According to r2SCAN+D3(BJ), C6N6O3 in No. 4 (at 2 GPa) has an a-axis lattice constant of 5.400 Å, a lattice parameter b of 7.579 Å, a lattice constant c of 8.688 Å, a mass density of 1.987 g/cm^3 and a mean nearest-neighbour (NN) spacing of 1.255 Å. Experimentally, C6N6O3 (P21) has a = 6.093, b = 7.504, c = 9.297 Å (293 K, on the paper's own axes).

At the r2SCAN level, AgFeO4 in No. 82 shows an a-axis lattice constant of 6.085 Å, a lattice constant c of 4.542 Å, a mass density of 4.497 g/cm^3 and a mean nearest-neighbour (NN) spacing of 1.717 Å.

According to r2SCAN, F6NbSr in No. 225 has an a-axis lattice constant of 8.787 Å, a mass density of 2.883 g/cm^3 and a mean nearest-neighbour (NN) spacing of 2.035 Å.

At the r2SCAN level, Al6CuRu2 in No. 15 (-1.5% uniaxial strain along [010]) shows an a-axis lattice constant of 7.200 Å, a lattice parameter b of 12.17 Å, a lattice constant c of 7.148 Å, a mass density of 4.816 g/cm^3, a mean nearest-neighbour (NN) spacing of 2.504 Å and a smallest first-neighbour distance of ruthenium of 2.494 Å.